Calculated properties

## CdI2-type HfS2
HSEsol results
remark: doubtful: it includes the strain energy of another functional's geometry
energy per atom referenced to the Fd-3m structure: -8.78 meV atom⁻¹

## vacancy-ordered double perovskite Rb2PtCl6 (space group Fm-3m), -0.5% biaxial strain in the (001) plane
DFT-r2SCAN results
strain energy: 0.118 meV atom⁻¹
direction-averaged in-plane stress σip (positive for tension): -0.138 GPa

## triclinic C7H9NO2S (space group No. 1)
SevenNet-0+D3(BJ) (machine-learned potential) results
atomic volume: 9.2 A^3/atom
experiment: volume 10.14 Å³/atom (295 K, diffraction)

## tetragonal Au4Ni3 (space group No. 139), no spin
DFT-PBEsol results
density of states N(E) averaged over approximately EF ± 0.4 eV: 1.318 states/eV per atom
ΔE relative to the ferromagnetic (FM) start: 10.89 meV per Ni atom

## tetragonal Co2Ta3 (space group No. 139)
DFT-r2SCAN results
computed energy band gap: 0.00 eV

## Gd2S3-type Y2O3
SOGGA11-X results
computed energy band gap: 6.42 eV
experiment: Y2O3 (bixbyite, Ia-3): band gap 5.5 eV

## rhombohedral Sn5Se6 (space group No. 166), +2% biaxial strain in the (0001) plane, other dimensions held
DFT (LDA) results
density of states N(E) averaged over approximately EF ± 0.4 eV: 0.485 states/eV per atom

## monoclinic SnSc4AsTe2 (space group No. 10)
DFT-PBEsol results
Debye temperature from elastic constants: 315.7 K

## C4H6N6S3 (space group C2/c)
SevenNet-0+D3(BJ) (machine-learned potential) results
atomic volume: 11.0 A^3/atom

## tetragonal In2AgMnTe4 (space group No. 121), +3% biaxial strain in the (001) plane
DFT-r2SCAN results
density of states N(E) averaged over approximately EF ± 0.2 eV: 0.335 states/eV per atom
degree of spin polarisation around EF: -60.58 %
largest atomic spin magnetic moment: 4.162 μB

## monoclinic RuO4 (space group No. 15)
HSE06+D3 results
computed energy band gap: 3.88 eV

## triclinic C14H12N2Se4 (space group No. 2)
DFT (LDA) results
remark: doubtful: it includes the strain energy of another functional's geometry
formation enthalpy: 0.09 eV per atom